Calculated properties

Task: estimate the HSE06 result for barite-type rubidium perchlorate.
Answer: calculated band gap 8.00 eV

Q: What does r²SCAN give for Hf$_3$BN$_2$ in Immm, orthorhombic?
A: The calculated band gap is 0.00 eV.

Q: What does TASK give for MgTe in F-43m?
A: The calculated band gap is 4.38 eV.
Measurements on it find a band gap of 3.6 eV.

Task: estimate the HSE06 result for CdGeO3 in C2/c.
Answer: calculated band gap 3.32 eV

Task: estimate the HSE06 result for AlZn$_2$CuTe$_4$ in I-42m, tetragonal.
Answer: calculated band gap 2.25 eV

Task: estimate the HSE06 result for silver orthomolybdate in Fd-3m, cubic.
Answer: calculated band gap 3.60 eV
Measurements on it find an optical gap of 3.38 eV (the highest of five samples, the lowest being 3.30 eV, at an unstated temperature, by diffuse reflectance, on a powder).

Task: estimate the HSE06 result for SnTiO$_4$ in Cmmm, orthorhombic.
Answer: calculated band gap 3.43 eV

Task: estimate the G0W0 with spin-orbit coupling result for NaScGe2O6 in C2/c.
Answer: calculated band gap 6.68 eV

Task: estimate the G0W0 with spin-orbit coupling result for fergusonite LuNbO4 in C2/c.
Answer: calculated band gap 5.69 eV

Q: What does HSE06 give for paratellurite (tellurium(IV) oxide)?
A: The calculated band gap is 4.15 eV.
When it is measured, the optical gap is 3.75 eV (α).

Q: What does r2SCANh give for Zn$_2$MgSe$_3$ in Cc, monoclinic?
A: The calculated band gap is 2.90 eV.

Q: What does HSE06 give for In2Te2S in R3m?
A: The calculated band gap is 1.34 eV.